epsilon-Fe, uniaxially strained by +3% along [1-100] / TM / volume 10.1 Å³ per atom; vs measured: unstrained Fe (Im-3m): volume = 11.73 Å³/atom (diffraction)
VRu2TiN4 (P3m1) / PET-OMat-S (machine-learned potential) / volume 9.8 Å³ per atom